BiAuSe2 (P3m1, no. 156), in the AuBiS2 lattice by LDA (remark: doubtful) -> average electron speed at the Fermi level 3.545 10⁵ m/s
TlCuO2 (R-3m, no. 166), pressurized to 6 GPa by GGA-PBE -> average electron speed at the Fermi level 2.131 10⁵ m/s, spin polarization P close to the Fermi level 31.21 %
GaLi3 (Fm-3m, no. 225) by r²SCAN (remark: doubtful) -> average electron speed at the Fermi level 8.591 10⁵ m/s
Pt (Fm-3m) by GGA-PBEsol -> average electron speed at the Fermi level 4.329 10⁵ m/s, GH 65.43 GPa, E_VRH 182.6 GPa, Hill-averaged Poisson ratio 0.395, longitudinal sound velocity vl (polycrystalline) 4.180 km/s, aggregate shear-wave velocity VS 1.742 km/s; vs observed: shear modulus 61 GPa (fcc, commercial purity), Young's modulus 165 GPa (fcc, 298 K, annealed), Poisson's ratio 0.38 (polycrystal, 295 K), longitudinal speed of sound 3.96 km/s (298 K), transverse speed of sound 1730 m/s (293 K)